Calculated properties

Al$_{6}$TeO$_{12}$ (R$\bar{3}$) | PET-OMat-S+D3(BJ) (machine-learned potential) (remark: without LO-TO splitting) | ω$_{max}$(Γ): 792 cm^-1
BaCuTiO4 (I4mm), at 4 GPa | DFT-PBEsol | a-axis lattice constant: 3.689 angstrom | lattice parameter c: 12.52 angstrom | density: 6.097 g/cm^3 | mean nearest-neighbour distance: 2.023 angstrom | minimum first-shell distance around Ti: 2.014 angstrom | longest center-to-vertex distance in the Ti coordination polyhedron: 2.014 angstrom
ZnSe (zinc selenide) (P6$_{3}$mc), in the unit cell of ZnS | Stillinger-Weber (force field) | incompressibility: 240 GPa; vs expt.: unstrained ZnSe (zincblende, F-43m): bulk modulus = 62.4 GPa
Fe6Zn2BN (P4/mmm) | DFT-HSE06 | magnetic moment per atom: 1.52 μB per atom
CdZnSe$_{2}$ (P3m1), +0.5% equibiaxial strain in (0001) | DFT-PBEsol (remark: without LO-TO splitting) | ω$_{max}$(Γ): 210 cm^-1
cubic PbZrO3 (Pm-3m) | PBE0 | calculated VBM–CBM gap: 4.16 eV
MnTi$_{2}$SnO$_{6}$ (R3), +1% equibiaxial strain in (0001) | DFT-PBE | largest atomic spin magnetic moment: 4.397 Bohr magnetons
Ag$_{2}$PbO$_{2}$ (silver plumbite) (C2/c), -3% equibiaxial strain in (001) | DFT-r2SCAN | ΔE vs. the undeformed cell: 5.152 meV atom⁻¹ | mean in-plane stress (negative in compression): -1.456 GPa
Mg$_{6}$SeTe$_{5}$ (Cmmm), +0.8% equibiaxial strain in (001) | DFT-r2SCAN | ΔE vs. the undeformed cell: 1.015 meV atom⁻¹ | mean in-plane stress (negative in compression): 0.793 GPa
Cd$_{3}$BiO$_{8}$ (R$\bar{3}$m) | MACE-MPA-0 (machine-learned potential) | incompressibility: 25 GPa
HfNb3Si8 (C222) | PET-MAD-S 1.6 (machine-learned potential) | incompressibility: 152 GPa
LiBGeO$_{4}$ (I$\bar{4}$) | DFT-PBE | volume: 10.3 A^3/atom; vs expt.: volume = 9.99 Å³/atom (diffraction)
MgBeZn$_{2}$S$_{4}$ (R3m) | DFT-PBEsol | incompressibility: 75 GPa
Al3InN4 (Pm-3m) | DFT (LDA) | a-axis lattice constant: 4.224 angstrom | density: 5.548 g/cm^3 | mean nearest-neighbour distance: 2.112 angstrom | minimum first-shell distance around Al: 2.112 angstrom | longest center-to-vertex distance in the Al coordination polyhedron: 2.112 angstrom
PtPdSi (F$\bar{4}$3m) | SevenNet-l3i5 (machine-learned potential) (remark: without LO-TO splitting) | ω$_{max}$(Γ): 277 cm^-1
MgCdZn$_{2}$O$_{4}$ (I4/mmm) | DFT (LDA) | formation energy from the elements: -1.84 eV per atom